Calculated properties

Within PET-MAD-S 1.6 (machine-learned potential), LiAg2Cd [No. 225] is found to have a volume of 17 Å³/atom.

The (100) surface of ZrTiN [Pmn21] (4.8 Å film) was studied in r2SCAN, where its computed band gap equals 0.0 eV.

Within PBE, InGaS3 [Cm] is found to have a lowest optical phonon at the zone centre (negative if imaginary) of 59.56 cm⁻¹.

Within r2SCAN, the (010) surface of Ti3Cu2Al [Pmmn] (4.2 Å film) is found to have a density of states within about 0.2 eV of the Fermi level of 0.977 states/eV per atom.

In3Ga3S2Se4 [Cm] was studied in SevenNet-l3i5+D3(BJ) (machine-learned potential), where its formation energy equals -0.5 eV/atom.

A neutral Se vacancy (site 3 of 3) in HfSnSSe3 [P3m1] (24-atom cell) was studied in PBE+D3(BJ) (remark: doubtful: the moment doesn't fit the electron count, so bands are partly filled on this k-mesh), where its net spin moment of the cell equals 1.452 μB and its largest spin moment on one atom equals 0.208 μB.

HfTiZr2O8 [No. 1] was studied in PBE, where its energy of mixing from HfZrO4 and TiZrO4 in the P21 structure equals -5.785 meV/atom.

A sheet of SnSSe [C2/m] (1 layer) was studied in LDA (VWN), where its computed smallest direct gap equals 0.822 eV.

Within PBE, Zn4SO3 [No. 215] is found to have a density of 5.037 g/cm³, a mean distance to the nearest neighbour of 2.068 Å, a lattice constant a of 4.829 Å, a mean distance from O to its 4 nearest neighbours of 2.041 Å and a mean distance from S to its 4 nearest neighbours of 2.261 Å.

Within PBE, Hg on the Al site (HgAl) in cubic Laves phase dysprosium dialuminide (25% Hg doping) is found to have a net spin moment of the cell of 9.526 μB and a largest spin moment on one atom of 4.575 μB.

Within r2SCAN+D3(BJ), Br on the Se site (BrSe) in WSSe [No. 164] (1 out of 8) is found to have a substitution energy of 1.5 eV.

The (11-20) surface of InGaN2 [P3m1] (6.6 Å film) was studied in HSE06@PBE, where its computed smallest direct gap equals 1.895 eV. Experiment gives In0.5Ga0.5N (alloy, wurtzite, P63mc) a band gap of 1.75 eV (film, 295 K, optical absorption).

Within PBE, the (10-10) surface plane of ruthenium (14.0 Å thin film) is found to have a density of states within about 0.2 eV of the Fermi level of 1.283 states/eV per atom.

In2PSb [No. 166] was studied in PET-OMAD-S (machine-learned potential), where its elastic constant C44 equals 31.71 GPa.

L12 TaCo3 [No. 221] was studied in PBEsol (remark: doubtful: the average over energy may be far from the value at the Fermi level itself, and can even change the other way), where its density of states within about 0.4 eV of the Fermi level equals 1.076 states/eV per atom.

A neutral Ti vacancy defect (VTi) (site 1 of 2) in Ti2SiGe [No. 47] (calculated in a cell of 32 atoms) was studied in PBE, where its density of states within about 0.4 eV of the Fermi level equals 0.696 states/eV per atom.